Calculated properties

DFT (PBE) predicts that Nb2CN(11-20) surface (space group #156) (6.6 Å film) has a work function of 3.75 eV.

DFT (PBE) gives CaMnSi(1 0 0) surface (space group #129) (3.9 Å film) a work function of 2.70 eV.

DFT (PBE) predicts that InBi(0 0 1) surface (space group #129) (15.0 Å film) has a work function of 4.32 eV.

DFT (r2SCAN) gives ordered NiAs0.5Sb0.5(11-20) surface (space group #187) (5.6 Å film) a work function of 4.78 eV.

DFT (PBE) predicts that ZrLi(1 0 0) surface (space group #129) (7.5 Å film) has a work function of 3.08 eV.

DFT (PBE) predicts that TaMo(1 0 0) surface (space group #65) (9.6 Å film) has a work function of 3.84 eV.

DFT (PBE) predicts that ordered Ta0.5Nb0.5N(11-20) surface (space group #187) (8.9 Å film) has a work function of 4.02 eV.

DFT (PBEsol) gives a (110) film of NiAl (about 12 Å thick, with Sn for the outermost Al) a work function of 4.26 eV.

PBE+rVV10L predicts that ReSTe(0 0 1) surface (space group #216) (5.1 Å film) has a work function of 4.78 eV.

DFT (PBEsol) gives the (001) surface of Hf3CN2 (space group Immm) (14.5 Å film) a work function of 2.90 eV.

DFT (PBE) predicts that Fe2Co5(1 0 0) surface (space group #12) (11.8 Å film) has a work function of 4.26 eV.

DFT (r2SCAN) predicts that rock-salt InP(1 1 0) surface (9.8 Å film) has a work function of 4.74 eV. Experiment gives InP (F-43m) a work function of 4.65 eV ((110) face).